Simulation summary

* Fe<sub>3</sub>O<sub>4</sub> (space group I4<sub>1</sub>md): r2SCAN maximum local magnetic moment 3.56 μ_B, saturation magnetisation μ_0M_s 0.64 T, Fermi-level spin polarization magnitude 100 %, E(lowest non-FM order) − E(FM) -244 meV per magnetic atom; vs experiment: Fe3O4 (Fd-3m): ordered moment 4 μB (powder, for Fe, 298 K, A (tetrahedral) site, room temperature uncertain); Fe3O4 (inverse spinel, Fd-3m): saturation magnetisation 0.603 T (saturation)
* Li<sub>3</sub>Si (space group Cm): PBE mass per unit volume 1.27 g cm⁻³, signed distance to the hull of all other phases (positive above) 52 meV per atom, cohesive energy 2.56 eV/atom, Fermi-level density of states 0.32 per eV per atom
* Ca<sub>2</sub>MgCu<sub>3</sub>As<sub>3</sub> (space group P6<sub>3</sub>/mmc): r2SCAN+rVV10 magnetic moment 0.00 Bohr magnetons per atom
* CaO, start: r²SCAN: G0W0 from r2SCAN minimum direct G0W0 band gap (r2SCAN starting point) 6.90 eV, r2SCAN-based G0W0 direct–fundamental gap difference 0.45 eV; vs experiment: smallest direct gap 6.88 eV (NaCl type, single crystal, 2 K, direct gap at X point)
* Sc<sub>2</sub>CF<sub>2</sub> (space group R-3m): r2SCAN+rVV10 mass per unit volume 3.68 g cm⁻³, cohesive energy 6.30 eV/atom
* Li<sub>4</sub>Pd (space group I4/m): the RPA on formation and cohesion (on PBEsol's orbitals) RPA formation energy -0.22 eV/atom, E<sub>coh</sub> (RPA) 2.10 eV/atom
* Rb<sub>3</sub>Sr<sub>2</sub>Gd<sub>3</sub>O<sub>8</sub> (space group R-3m): PBE volume 17.8 Å3/atom
* KAlS<sub>2</sub> (space group I-42d): HSEsol theoretical direct band gap 4.80 eV, mass per unit volume 2.20 g cm⁻³, signed distance to the hull of all other phases (positive above) 53 meV per atom
* AuSe<sub>2</sub>Cl (space group Cmcm): optB86b-vdW magnetic moment 0.00 Bohr magnetons per atom
* CsH<sub>4</sub>IF<sub>4</sub> (space group I-4): PBE mass per unit volume 2.44 g cm⁻³, signed distance to the hull of all other phases (positive above) 12 meV per atom, cohesive energy 3.15 eV/atom
* MnV<sub>4</sub>O<sub>5</sub> (space group R-3m): r2SCAN+U maximum local magnetic moment 4.23 μ_B, saturation magnetisation μ_0M_s 0.00 T, E(lowest non-FM order) − E(FM) -251 meV per magnetic atom
* KMgBr<sub>3</sub> (space group Pnma): G0W0 from r2SCAN theoretical direct–fundamental quasiparticle gap difference (G₀W₀, electron–hole interaction neglected) 0.00 eV
* Mg<sub>2</sub>CoH<sub>5</sub> (space group I4mm): r2SCAN+rVV10 magnetic moment 0.00 Bohr magnetons per atom
* NiMn2Cl6 (space group Pnnm): r2SCAN+U mass per unit volume 3.26 g cm⁻³
* Sr<sub>2</sub>LuNbO<sub>6</sub> (space group Fm-3m): HSE06 theoretical E<sub>g</sub> 4.55 eV
* TlI (space group F-43m): PBE volume 62.8 Å3/atom; vs experiment: TlI (Pm-3m): volume 36.99 Å³/atom (diffraction)
* CoZr<sub>2</sub>S<sub>4</sub> (space group Cm): r2SCAN maximum local magnetic moment 1.55 μ_B, saturation magnetisation μ_0M_s 0.09 T
* LaYNi<sub>2</sub>O<sub>6</sub> (space group P2<sub>1</sub>): r2SCAN theoretical direct band gap 0.43 eV
* UNbO<sub>4</sub>(OH)<sub>2</sub> (space group P2<sub>1</sub>): r2SCAN+rVV10 volume 12.0 Å3/atom
* CuAgZn<sub>2</sub> (space group Fm-3m): r2SCAN bulk modulus K 120 GPa
* Lu<sub>2</sub>MnS<sub>4</sub> thiospinel: r2SCAN theoretical E<sub>g</sub> 1.94 eV
* TlBa<sub>2</sub>SbO<sub>6</sub> (space group Fm-3m): HSE06 theoretical direct band gap 1.12 eV
* NaTlCl<sub>4</sub> (space group P2<sub>1</sub>/c): r2SCAN volume 27.0 Å3/atom
* PaRh6SbAs3 (space group P-6m2): r2SCAN theoretical E<sub>g</sub> 0.00 eV
* brannerite-type CuV<sub>2</sub>O<sub>6</sub> (space group C2/m): r2SCAN ΔH<sub>f</sub> -2.12 eV/atom
* GeF2 (space group P212121), compare: mixture: LDA V<sub>0</sub> (LDA) 14.24 Å3/atom, energy of formation ΔE<sub>f</sub> (DFT-LDA) -2.233 eV/atom; vs experiment: volume 16.73 Å³/atom (diffraction), formation enthalpy -157.35 kcal/mol (298 K)
* Mn<sub>4</sub>Co<sub>5</sub>Sn (space group R-3m): PBE magnetic moment 1.70 Bohr magnetons per atom
* Al<sub>3</sub>BO<sub>6</sub> (space group P2<sub>1</sub>): the Bethe-Salpeter equation (on r2SCAN's bands) S<sub>1</sub> exciton binding energy (BSE) 0.629 eV, first bright exciton energy above S<sub>1</sub> 0.000 meV, total oscillator strength f<sub>tot</sub> of the first bright exciton 0.90 per nm³, f<sub>osc</sub> (first bright exciton, optimal polarization) 2.7 per nm³, exciton singlet–triplet splitting 74.1 meV
* alpha-NiS (space group P6<sub>3</sub>/mmc), without spin polarization: r2SCAN ΔH<sub>f</sub> -0.35 eV/atom; vs experiment: NiS (NiAs type, P63/mmc): formation enthalpy -92.8 kJ/mol (298 K)
* PdBi (space group Cmcm): r2SCAN bulk modulus K 101 GPa
* shandite-type Ni<sub>3</sub>In<sub>2</sub>Se<sub>2</sub>, metal: Li: r2SCAN reductive stability limit versus lithium metal 1.92 V, Q<sub>red</sub> (first step, Li uptake) 48 mAh/g
* RbCoO<sub>2</sub> (space group I-42d): r2SCAN linear response, mean field linear-response MFA antiferromagnetic transition temperature T_N 1237 K